Simulation summary

compound  symmetry  system  method  remark  result  experimental value
Ir2CuAl6  P-3m1, trigonal  -  r2SCAN+SOC  -  mean density of states in a window of roughly ±0.2 eV centred on EF 0.400 states/eV per atom  -
Na3PS4  Pmn21  -  MACE-MPA-0 (machine-learned potential)  -  min. optical phonon freq. at Γ (imag. as negative) 38.57 cm⁻¹  -
Co3NiCu8  P-3m1  -  DFT-HSE06  -  theoretical energy band gap 0.00 eV  -
KSnS3  P-1, triclinic  -3% biaxial strain in the (001) plane  WC  -  theoretical energy band gap 1.00 eV  -
Zr2VAl3  R-3m, rhombohedral  -  DFT-r2SCAN  -  length of lattice vector a 5.309 angstrom; c-axis lattice parameter 13.06 angstrom; crystal density 4.912 g/cm^3; mean nearest-neighbour (NN) spacing 2.802 angstrom; shortest V–neighbor distance in the first coordination shell 2.662 angstrom; maximum first-shell V–neighbour separation r_max 2.662 angstrom  -
moganite (silicon(IV) oxide)  C2/c, monoclinic  +0.5% biaxial strain in the (010) plane  r2SCAN+D3(BJ)-ATM  without LO-TO splitting  maximum zone-center phonon frequency (no LO-TO splitting) 1201 cm⁻¹  unstrained SiO2 (P42/mnm): highest zone-centre phonon 966.2 cm⁻¹ (Raman)
Rb2AuH  R-3m, rhombohedral  -  rSCAN  doubtful: it includes the strain energy of another functional's geometry  E_form -0.21 eV/atom  -
Ba2CoAgC  P4/mmm  at 3 GPa  vdW-DF2  -  V/N 25.6 Å3/atom  -
Sc2TlO4F  C2/m, monoclinic  -  DFT-r2SCAN  -  K0 155 GPa  -
TiPtAuAg  I-4m2, tetragonal  -  PET-MAD-S 1.6 (machine-learned potential)  -  C44 82.40 GPa; Hill-averaged Poisson ratio 0.355; longitudinal wave speed cL in a polycrystal 3.999 km/s; aggregate shear-wave velocity VS 1.894 km/s; elastic Debye temperature θD 251.1 K  -
Mg3CdZn2Se6  P3m1, trigonal  -  DFT-PBEsol  -  E_form -0.91 eV/atom  -
MgCdZnTe3  P1, triclinic  -  DD-r2SCANH  -  theoretical energy band gap 2.82 eV  -